According to r²SCAN+D4, hexagonal La2O2S (P-3m1) has a unit-cell parameter a of 4.048 angstrom and a cell parameter along the c axis of 6.942 angstrom. When La2O2S (P-3m1) is measured, a = 4.04, c = 6.89 Å (Ce2O2S type).

At the RPBE level, B1 sodium chloride shows a unit-cell parameter a of 5.841 angstrom. Measurements on it find a = 5.64 Å (298 K).